1. α-PbO2-type GeO2 (Pbcn): DFT (PBEsol) computed direct band gap 1.900 eV; vs experimental value: GeO2 (rutile, P42/mnm): band gap = 4.68 eV (10 K, optical absorption)
2. wurtzite CuI (P63mc), +1.6% uniaxial strain along [0001]: DFT (PBE) volume per atom 28 Å3/atom; vs experimental value: unstrained CuI (P63mc): volume = 28.51 Å³/atom (diffraction)
3. Mg₂GeSiO₆ (R3): rigid-ion Morse (force field) elastic constant C44 63.84 GPa, νH 0.302, longitudinal wave velocity of the polycrystalline aggregate 8.563 km s⁻¹, transverse sound velocity vt of the polycrystalline aggregate 4.559 km s⁻¹, Debye temperature (elastic) 714.0 K
4. GeSiO₄ (Cmmm), +2% uniaxial strain along [100], other dimensions held: r2SCAN meta-GGA computed Eg 3.2 eV
5. C₅SiN₈ (I-4): PBE0@PBE computed direct band gap 2.948 eV
6. PbFCl-type CaFCl: vdW-DF2 volume per atom 18 Å3/atom; vs experimental value: volume = 17.23 Å³/atom (diffraction)
7. SrBeTiPb₂ (P4/nmm), on the lattice of CaBeTiPb2: DFT (PBE) (remark: doubtful) electronic DOS in a window of about ±0.2 eV centered on the Fermi energy 0.552 states/eV per atom
8. Ru₂RhNiAl₄ (R-3m), -1% uniaxial strain along [0001]: DFT (PBE) lattice parameter along the a axis 4.216 Å, unit cell dimension c 20.39 Å, crystal density 7.490 g/cm^3, average nearest-neighbor distance 2.521 Å, shortest Rh–neighbor distance in the first coordination shell 2.552 Å, distance from Rh to its farthest first-shell neighbor 2.583 Å
9. BAl₂P₂As (Imm2): DFT (PBEsol) computed direct band gap 0.645 eV
10. MoVS4 (P-6m2): rev-vdW-DF2 electronic DOS in a window of about ±0.2 eV centered on the Fermi energy 0.344 states/eV per atom, spin polarization near the Fermi level -32.87 %, largest atomic spin magnetic moment 0.648 μB
11. V₂Ni₂O₃F₉ (C2): r2SCAN meta-GGA magnetic moment per atom 0.3 μB per atom
12. manganese(II) telluride (MnTe) (P6₃/mmc), +2% biaxial strain in the (0001) plane, other dimensions held: DFT (PBEsol) (remark: doubtful) electronic DOS in a window of about ±0.2 eV centered on the Fermi energy 0.347 states/eV per atom
13. MgTa11Si8 (P4/m): PET-OMat-S (machine-learned potential) elastic constant C44 123.3 GPa
14. Au₂GeO₂ (C2/c): MACE-MPA-0 (machine-learned potential) volume per atom 16 Å3/atom
15. NiAs-type AlP (P63/mmc), +0.5% biaxial strain in the (0001) plane: r2SCAN meta-GGA lowest zone-center optical phonon frequency (negative if imaginary) 176.6 cm^-1
16. tetrabromosilane (SiBr₄) (P-43m): rev-vdW-DF2 volume per atom 35 Å3/atom; vs experimental value: SiBr4 (P21/c): volume = 33.91 Å³/atom (147 K, diffraction)
17. BaPbHf₂O₆ (P4/mmm), at 7.5 GPa: HSE06@PBE computed direct band gap 5.127 eV
18. Ga₃As₂Sb (Imm2), -2% biaxial strain in the (100) plane: HSE06@PBE computed direct band gap 0.906 eV
19. WMoSe₄ (P-3m1), at 3 GPa: HSE06@PBE computed Eg 1.1 eV; vs experimental value: Mo0.5W0.5Se2 (monolayer, P63/mmc): optical gap = 1.57 eV (monolayer, 300 K, photoluminescence)
20. In₃Al₃N₄As₂ (P3m1), -0.75% biaxial strain in the (0001) plane: DFT (PBEsol) volume per atom 17 Å3/atom
21. BaSrTi2O6 (I4mm), +2% uniaxial strain along [100]: DFT (PBEsol) electron band mass 0.57 m_e
22. MnFeB₈ (P2/m), +2.25% shear strain between [100] and [010]: DFT (PBE) electronic DOS in a window of about ±0.2 eV centered on the Fermi energy 0.193 states/eV per atom, spin polarization near the Fermi level -11.59 %, largest atomic spin magnetic moment 0.505 μB, total energy per atom referenced to zero strain 2.400 meV/atom, shear stress τ 4.708 GPa
23. WMo₅N₆ (C2/m), +2% uniaxial strain along [010]: PET-OMAD-S (machine-learned potential) total energy per atom referenced to zero strain 4.192 meV/atom, uniaxial stress (+ tensile, − compressive) 6.865 GPa
24. zirconium orthosilicate (ZrSiO₄) (F-43m), -1% biaxial strain in the (110) plane: SevenNet-0 (machine-learned potential) (remark: without LO-TO splitting) highest optical phonon frequency at Γ 1053 cm^-1; vs experimental value: unstrained ZrSiO4 (zircon, tetragonal, I41/amd): highest zone-centre phonon = 1008 cm⁻¹ (Raman spectroscopy)
25. PdFe (Pm-3m): DFT-LDA (remark: not the ground state) magnetic moment per atom 1.7 μB per atom; vs experimental value: Fe0.5Pd0.5 (alloy, Fm-3m): saturation moment per atom = 1.604 μB
26. anatase (titania), +2% biaxial strain in the (001) plane: DFT-LDA volume per atom 11 Å3/atom; vs experimental value: unstrained TiO2 (I41/amd): volume = 11.35 Å³/atom (298 K, diffraction)
27. InGa2Bi3 (P3m1): PET-OMAD-S (machine-learned potential) formation energy 0.1 eV/atom
28. silicon dioxide (SiO₂) (P6₃22), at 4 GPa: PBEsol+D3(BJ) (remark: without LO-TO splitting) highest optical phonon frequency at Γ 1307 cm^-1; vs experimental value: SiO2 (P42/mnm) at ambient pressure: highest zone-centre phonon = 966.2 cm⁻¹ (Raman)
29. In₅PAs₃Sb (Cm): PET-MAD-S 1.6 (machine-learned potential) Hill-averaged shear modulus GH 24.85 GPa, isotropic Young's modulus in the Voigt–Reuss–Hill (VRH) scheme 64.72 GPa, νH 0.302, calculated Vickers hardness (empirical relation) 3.753 GPa, longitudinal wave velocity of the polycrystalline aggregate 4.012 km s⁻¹, transverse sound velocity vt of the polycrystalline aggregate 2.136 km s⁻¹
30. AsTaO4 (Cmmm), started as Cmmm: HSE06@PBE computed Eg 2.1 eV
31. PtPd₂ (Cmcm): EAM (force field) configurational energy (I4/mmm ordering taken as zero) 17.25 meV/atom
32. silver niobium oxide (AgNbO₃) (Cmcm), +1% uniaxial strain along [001]: DFT (PBEsol) distance from Ag to its farthest first-shell neighbor 2.884 Å, ⟨ε⊥⟩ -0.245 %